Formula & Symmetry & System & Theory & Remark & Result & observed \\
\hline
MoTi$_{3}$ & Imma & - & GGA-PBEsol & - & formation enthalpy 0.00 eV atom⁻¹ & - \\
GeSiO$_{4}$ & P$\bar{4}$2$_{1}$m & +1.6% biaxial strain in the (001) plane & HSE06@PBE & - & calculated minimum direct energy gap 4.906 eV & - \\
Li$_{2}$MgSiS$_{4}$ & I$\bar{4}$2m & - & MACE-MPA-0 (machine-learned potential) & - & elastic constant C$_{44}$ 24.78 GPa; Poisson's ratio (Voigt–Reuss–Hill average) 0.295; longitudinal sound velocity v$_{l}$ (polycrystalline) 5.827 km/s; transverse acoustic velocity v$_{T}$ in polycrystalline form 3.140 km/s; elastic Debye temperature θ$_{D}$ 383.1 K & - \\
Fe$_{2}$WTa$_{3}$ & P4/mmm & - & PBEsol+DMFT & - & largest local d moment surviving at long times in the paramagnet 0.627 μ_B; largest instantaneous d-electron local moment 1.807 μ_B; quasiparticle mass enhancement 1.661 & - \\
TiSc$_{2}$CaP$_{4}$ & P2/m & - & PBEsol+DMFT & - & largest local d moment surviving at long times in the paramagnet 0.055 μ_B; largest instantaneous d-electron local moment 1.520 μ_B; quasiparticle mass enhancement 1.055 & - \\
IrRhMo$_{4}$WTa & Pmm2 & - & GGA-PBEsol & - & volume per atom 15.3 Å³/atom & - \\
Ti$_{6}$Ge$_{2}$Ta & P$\bar{6}$2m & - & GGA-PBEsol & - & lowest zone-center optical phonon frequency (negative if imaginary) 75.42 cm⁻¹ & - \\
SnAg$_{4}$Sc$_{5}$ & P4/mmm & - & MACE-MPA-0 (machine-learned potential) & - & volume per atom 20.8 Å³/atom & - \\
InB$_{3}$N$_{2}$P$_{2}$ & Pm & - & GFN1-xTB (tight binding) & doubtful: it relaxed to a cell whose proportions differ from the given one's by over 8% & volume per atom 14.4 Å³/atom & - \\
VCsAs$_{2}$O$_{7}$ & C2 & +1.5% biaxial strain in the (010) plane & GGA-PBEsol & - & maximum spin magnetic moment on a single atom 1.397 μ_B; strain energy per atom 1.215 meV per atom; average in-plane normal stress (+ tensile, − compressive) 0.793 GPa & - \\
V$_{2}$KS$_{2}$O & P4/mmm & +1.6% biaxial strain in the (001) plane & HSE & - & volume per atom 18.8 Å³/atom & - \\
CuAg$_{2}$NiO$_{4}$ & P2/m & - & r²SCAN & - & distance from silver to the closest atom in its first coordination shell 2.068 Å; longest Ag bond length in the first coordination shell 2.087 Å & - \\
HfCdF$_{6}$ & P$\bar{3}$ & - & SevenNet-l3i5 (machine-learned potential) & - & volume per atom 17.9 Å³/atom & - \\
CaSn2Cu3O6 & P4mm & - & r2SCAN+D3(BJ) & - & DOS within ~0.4 eV of E$_{F}$ 0.358 states/eV per atom & - \\
AgCoW$_{2}$ & Pmm2 & at 4 GPa & r²SCAN & - & DOS within ~0.2 eV of E$_{F}$ 0.759 states/eV per atom; average band velocity magnitude at E$_{F}$ 3.437 10⁵ m/s & - \\
As$_{3}$SbSTe$_{5}$ & R3m & - & rev-vdW-DF2 & - & formation enthalpy -0.04 eV atom⁻¹ & - \\
LiTmSe2 & R-3m & - & SevenNet-l3i5 (machine-learned potential) & - & volume per atom 22.8 Å³/atom & - \\
CuLaF$_{6}$ & R$\bar{3}$ & - & SevenNet-l3i5 (machine-learned potential) & doubtful: it relaxed to a cell whose proportions differ from the given one's by over 8%; without LO-TO splitting & highest Γ-point phonon frequency 559 cm⁻¹ & - \\
GaCuSTe & Cc & - & GGA-PBEsol & - & transverse acoustic velocity v$_{T}$ in polycrystalline form 2.396 km/s; elastic Debye temperature θ$_{D}$ 283.8 K & - \\
CoNiV4Se8 & P-1 & - & GGA-PBEsol & - & DOS within ~0.4 eV of E$_{F}$ 0.748 states/eV per atom & - \\
Re$_{2}$NiO$_{8}$ & P$\bar{3}$ & spins up-up-down & rev-vdW-DF2 & - & calculated energy band gap 1.44 eV & - \\
ramsdellite TiO$_{2}$ & - & -1.5% uniaxial strain along [010] & HSE & - & length of lattice vector a 9.449 Å; unit cell dimension b 2.910 Å; c 4.916 Å; theoretical density 3.925 g cm⁻³; mean nearest-neighbour (NN) spacing 1.883 Å; distance from titanium to the closest atom in its first coordination shell 1.881 Å & TiO2 (Pnma): a = 9.459, b = 2.958, c = 4.902 Å (diffraction, on the paper's own axes); unstrained TiO2 (TiO2-R (ramsdellite), Pnma): density = 3.87 g/cm³ \\
MgSc2HfN4 & P2/m & - & r²SCAN & - & volume per atom 11.2 Å³/atom & - \\
AuSmGe & Cmc2$_{1}$ & - & HSE & - & calculated energy band gap 0.00 eV & - \\
stannite-type HgCu$_{2}$GeS$_{4}$ & - & - & r2SCAN+D3(BJ)-ATM+SOC & - & formation enthalpy -0.44 eV atom⁻¹ & - \\
In$_{2}$AgAu$_{2}$Pd & R3m & - & r²SCAN & - & DOS within ~0.2 eV of E$_{F}$ 0.369 states/eV per atom & - \\
AlAsS$_{2}$ & P2/c & - & WC & - & volume per atom 19.1 Å³/atom & - \\
L12 FeNi$_{3}$ & - & +1.5% biaxial strain in the (111) plane & GGA-PBEsol & - & calculated energy band gap 0.00 eV & - \\
Ti$_{2}$LaBaO$_{6}$ & P4/mmm & at 20 GPa & SCAN & - & DOS within ~0.2 eV of E$_{F}$ 0.239 states/eV per atom & - \\
Rh$_{4}$Hf$_{4}$Sb$_{3}$As & P$\bar{4}$3m & on the lattice of Ti4Rh4Sb3As & r²SCAN & - & calculated minimum direct energy gap 1.405 eV & - \\
Al$_{2}$PtEu & R3m & - & GGA-PBEsol & - & theoretical density 7.737 g cm⁻³; mean nearest-neighbour (NN) spacing 2.657 Å; length of lattice vector a 4.324 Å; c 15.95 Å; shortest interatomic distance involving Pt 2.515 Å & - \\
AgCdInSe3 & Cc & - & TPSSh & doubtful: it includes the strain energy of another functional's geometry & ΔE relative to the Cm ordered structure (71% unlike pairs) -0.384 meV per atom & - \\